{"formula": "LiCuCr2Se4", "sg": "R3m", "xc": "r²SCAN+rVV10", "max. atomic moment [Bohr magnetons]": 2.96, "magnetisation μ_0M [T]": 0.47, "energy change from FM to the most stable non-FM ordering [meV per magnetic atom]": 1}
{"formula": "Rb2LiDyBr6", "sg": "Fm-3m", "xc": "r²SCAN+rVV10", "formation energy from the elements [eV/atom]": -2.0}
{"formula": "ordered In0.5Al0.5N", "sg": "I-42d", "xc": "r²SCAN+rVV10", "cell volume per atom [Å3/atom]": 13}
{"formula": "ZnBeS2", "sg": "I-42d", "xc": "r2SCAN", "net spin moment [Bohr magnetons per atom]": 0.0}
{"formula": "K3AuGe4", "sg": "Pmmn", "xc": "HSE06", "computed E_g^dir [eV]": 1.29}
{"formula": "FeInO3", "sg": "R3m", "xc": "r2SCAN", "cell volume per atom [Å3/atom]": 12, "experimental value": "FeInO3 (P63/mmc): volume 11.67 Å³/atom (296 K, diffraction)"}
{"formula": "K2PdCl5", "sg": "P4/mmm", "case": "without spin polarization", "xc": "r²SCAN+rVV10", "cell volume per atom [Å3/atom]": 27}
{"formula": "Tl2CaSnTe4", "sg": "I-42m", "xc": "r²SCAN+rVV10", "formation energy from the elements [eV/atom]": -0.7}
{"formula": "alpha-AgGaO2", "xc": "HSE06", "computed VBM–CBM gap [eV]": 2.0, "experimental value": "band gap 2.4 eV (α)"}
{"formula": "K2Al2O3F2", "sg": "C2/m", "xc": "r2SCAN", "net spin moment [Bohr magnetons per atom]": 0.0}
{"formula": "CoNi14In7", "sg": "Amm2", "case": "compare: mixture", "xc": "PBEsol against the same mixture relaxed again", "energy above the competing phase assemblage at the GGA-PBEsol level [meV atom⁻¹]": 41}
{"formula": "LuSb3F12", "sg": "Cm", "xc": "r2SCAN", "net spin moment [Bohr magnetons per atom]": 0.0}